- TlCuHfSe3 in Cmcm: hybrid DFT (HSE06) BTE-calculated κ_latt in the direction of easiest heat flow at 300 K (DFT-HSE06) 1.13 W/m·K
- Ca2YbO3(10-11) surface in P-3m1: DFT (r2SCAN) work function 2.48 eV
- Gd3AlO6 in Cmc21: DFT (r2SCAN) (remark: without LO-TO splitting) ω_max(Γ) 744 cm-1
- Y2MgS3 in P-3m1: DFT (r2SCAN) transparency bandwidth above the lowest plasmon energy 0.00 eV, width of the hyperbolic energy window 1.22 eV, metric chroma (C*) 20, CIELAB lightness 76, colour coordinate a* -10, colour coordinate b* 18
- BaCaSn in Pnma, temperature: 600, carriers: holes, doping: 19: AMSET, without screening, in r2SCAN with spin-orbit coupling μp at 600 K from AMSET 6 cm² V⁻¹ s⁻¹, Seebeck coefficient calculated with AMSET at 600 K and a hole concentration of 10¹⁹ cm⁻³ 441 μV K⁻¹, maximum p-type power factor at 600 K from AMSET 5.8 μW/(cm K²)
- zircon-type yttrium orthovanadate, temperature: 300: r2SCAN+U lattice thermal conductivity along the c axis at 300 K (BTE, r2SCAN+U) 11.54 W/m·K; vs experiment: thermal conductivity 12.1 W/(m K) (along c, 295 K, quasi-one-dimensional flash method)
- Gd2In5 in Cmmm: DFT (r2SCAN) cell volume per atom 25.2 Å3/atom
- SrTiN2 in P4/nmm: DD-r2SCANH with spin-orbit coupling minimum direct energy gap less the fundamental gap with the dielectric-dependent hybrid DD-r²SCANH 0.00 eV
- La2Hg3 in Cmcm: DFT (r2SCAN) formation energy per atom -0.56 eV per atom
- AgPb4 in Ccce: Meep, on r2SCAN wire grid polariser extinction ratio (ER) at 193 nm 3.3 dB, TM transmittance of the wire grid at 193 nm 23 %
- NaGeBO4 in I-4: hybrid DFT (HSE06) calculated band gap 6.53 eV
- ZrTaOs in Imma, (121) surface: DFT (r2SCAN) γ_surf 2.72 J m⁻²
- calcium hexafluoroplatinate in R-3: optB86b-vdW cell volume per atom 14.3 Å3/atom; vs experiment: volume 14.64 Å³/atom (diffraction)
- Fe2O2(TeO3) in P21/c, (100) surface: r2SCAN+U γ_surf 0.67 J m⁻²
- NdFeO3 in Pnma: DFT (r2SCAN) formation energy per atom -2.76 eV per atom; vs experiment: formation enthalpy -1362 kJ/mol (298.15 K)
- fluorite-type PtSn2(331) surface: DFT (r2SCAN) γ_surf 0.65 J m⁻²
- Ra3Ga3N5(001) surface in C2/c: DFT (r2SCAN) γ_surf 0.64 J m⁻²
- CaSn(AsO4)2 in C2/c: DFT (r2SCAN) formation energy per atom -1.87 eV per atom
- MgZr8 in Cmcm: DFT (r2SCAN) cell volume per atom 23.2 Å3/atom
- chalcopyrite BeGeP2(102) surface: DFT (r2SCAN) γ_surf 1.18 J m⁻²
- LiSrP in P63/mmc: DFT (r2SCAN) calculated direct band gap 1.88 eV
- Sc2Cu5Ga3 in R-3m: DFT (r2SCAN) cell volume per atom 14.7 Å3/atom
- lithium boron nitride in P42/mnm: Meep, on r2SCAN with the gap of HSE06 metalens zone efficiency at 532 nm 23.8 %
- CuSnIrS4 in Imma: hybrid DFT (HSE06) calculated direct band gap 1.55 eV
- spinel Y2CdTe4: DFT (r2SCAN) incompressibility 44 GPa
- Sc3S4 in Cmmm: DFT (r2SCAN) formation energy per atom -2.21 eV per atom
- zirconium triselenide in P21/m: G0W0@r2SCAN onset energy of fast electron-initiated impact ionization (G0W0) 4.59 eV, calculated G0W0 band gap used for the impact ionization rates 1.30 eV, G0W0 onset of fast hole-initiated impact ionisation 4.0 eV, G0W0 quasiparticle lifetime of electrons 15 eV above the conduction band minimum 0.58 fs; vs experiment: optical gap 1.2 eV (ZrSe3 type, optical absorption)
- pyrite-type magnesium ditelluride: DFT (r2SCAN) calculated band gap 1.39 eV
- chalcopyrite magnesium germanium arsenide: DFT (r2SCAN) cell volume per atom 24.7 Å3/atom
- rock-salt germanium telluride: DFT (r2SCAN) formation energy per atom 0.00 eV per atom; vs experiment: GeTe (R3m): formation enthalpy -0.174 eV/atom
- Nb3AsTe3 in P63/m: r2SCAN, Reuss's bound at 300 K bulk modulus (Reuss bound) at 300 K calculated with r²SCAN 66.4 GPa
- Bi4GeSe4 in P-3m1: r2SCAN+D4 calculated density 7.75 g/cm³, signed distance to the hull of all other phases (positive above) 63 meV/atom, total density of states (TDOS) at EF 0.07 per eV per atom